Calculated properties

| Compound | Space group | expt. | Method | Calculated band-gap energy [eV] |
|---|---|---|---|---|
| SrCaZnN2 | I4mm | - | r²SCAN | 1.16 |
| caesium lithium sulphate | #216 | - | r2SCAN0 | 8.20 |
| Li2(OH)Cl | Cmcm | - | r2SCAN+rVV10 | 6.08 |
| Mn2RhGeO6 | R3 | - | r2SCAN+U | 0.00 |
| PdRbH | #63 | - | HSE06 | 1.79 |
| RuLu2Te2 | #122 | - | HSE06 | 0.00 |
| CoNiO3 | #146 | - | r2SCAN+rVV10 | 0.25 |
| PdLi3H7 | #160 | - | r²SCAN | 2.25 |
| M'-LuTaO4 | P2/c | - | r²SCAN | 4.64 |
| TaPdSi | Pnma | - | r²SCAN | 0.00 |
| PdBrCl | C2 | - | HSE06 | 2.04 |
| Sr3NCl3 | Pm-3m | - | HSE06 | 2.10 |
| TlMnZrF7 | Cmcm | - | r2SCAN+U | 4.43 |
| ordered Na0.5Li0.5CuO | #44 | - | r²SCAN | 1.70 |
| Sc2AgCsS4 | #166 | - | HSE06 | 2.37 |
| IrNiO3 | #2 | - | r²SCAN | 0.26 |
| monoclinic NaSbS2 | C2/c | optical gap 1.73 eV (at room temperature, by diffuse reflectance, on a powder) | an optimally tuned hybrid with spin-orbit coupling | 1.71 |
| CuTlPSe3 | #14 | - | DD-r2SCANH with spin-orbit coupling | 2.33 |
| YAgZn2Te4 | P3m1 | - | HSE06 | 1.52 |
| BaCs2AsI | #194 | - | GGA-PBE | 0.00 |
| LiMn4GaAs4 | I-42m | - | HSE06 | 1.28 |
| Ag3Au2In5Se10 | C2 | - | r2SCAN+rVV10 | 0.50 |
| AgClF | #65 | - | r²SCAN | 0.00 |
| SrOsO4(OH)2 | P1 | - | HSE06 | 2.81 |
| Bi2AuGd6 | #189 | - | r²SCAN | 0.00 |
| La5Li4C2 | #139 | - | r2SCAN+rVV10 | 0.00 |
| Lu3YAl4O12 | Pm | - | r²SCAN | 6.65 |
| BeOsTa | #189 | - | r²SCAN | 0.00 |
| LuLiTe2 | #164 | - | HSE06 | 1.63 |
| HfLaSbO6 | #188 | - | r²SCAN | 3.95 |
| Hf2LuN2 | #164 | - | r²SCAN | 0.00 |
| AlGaMgO4 | #74 | - | HSE06 | 5.29 |